DFT results

[GGA-PBEsol] As4 In2 Sr3 (C2/m): volume = 29 Å³/atom
[GGA-PBEsol] SrMg5As4 (P-3m1): volume = 23 Å³/atom
[HSE] Co4 Ni1 (Immm), +1.2% biaxial strain in the (100) plane: volume = 12 Å³/atom
[MACE-MPA-0 (machine-learned potential)] D022 VPt3 (I4/mmm), +3% biaxial strain in the (100) plane: volume = 15 Å³/atom [lab value: unstrained VPt3 (I4/mmm): volume 14.36 Å³/atom (diffraction)]
[r²SCAN] AlRh6Si4 (P-6m2): volume = 14 Å³/atom
[PET-OMat-S (machine-learned potential)] N6 Ta2 Ti1 V3 (P3m1): volume = 10 Å³/atom
[optPBE-vdW] In2 S3 (Cm): volume = 24 Å³/atom [lab value: In2 S3 (R-3c): volume 21.83 Å³/atom (diffraction)]
[GGA-PBEsol] Al1 As1 In5 P5 (P3m1): volume = 25 Å³/atom
[TPSS] Ge2 Ni1 Pt1 Ti2 (R3m): volume = 16 Å³/atom
[DFT-LDA] Mo2 S8 Ta1 V1 (Pmm2): volume = 17 Å³/atom
[optB88-vdW] MoSi2C3 (P63mc): volume = 11 Å³/atom
[r²SCAN] Ge3 Si1 Ta4 Zr4 (Amm2): volume = 19 Å³/atom
[AM05] Ir2 Mg1 Sc3 (P4/mmm): volume = 19 Å³/atom
[r²SCAN] CaInGeH (P3m1): volume = 20 Å³/atom
[vdW-DF3-opt1] Pt7Te (Fm-3m): volume = 16 Å³/atom
[HSE] Ca1 Ga1 Pt2 Sr1 (Imm2), -1.5% biaxial strain in the (010) plane: volume = 22 Å³/atom
[r²SCAN] ordered Sc0.5Ga0.5N (Cm): volume = 12 Å³/atom
[GGA-PBEsol] As1 O8 P1 Sr1 Zr1 (Cm): volume = 14 Å³/atom
[DFT-LDA] Pb6 S3 Sn1 Te4 (Cm): volume = 29 Å³/atom
[vdW-DF-C09] Hf1 S4 Sn1 (P3m1), +1.5% biaxial strain in the (0001) plane: volume = 23 Å³/atom
[PET-OMat-S (machine-learned potential)] Ag2 Pd3 Pt1 S6 (P-3m1), at 8 GPa: volume = 17 Å³/atom
[mBEEF] Ge1 Ta1 V1 (P4/nmm): volume = 15 Å³/atom
[HSE] ordered Sn0.25Ge0.125Si0.625 (P3m1), +0.8% biaxial strain in the (0001) plane: volume = 24 Å³/atom
[mBEEF] Ag2 Mg1 Pb1 S4 (P-42m): volume = 25 Å³/atom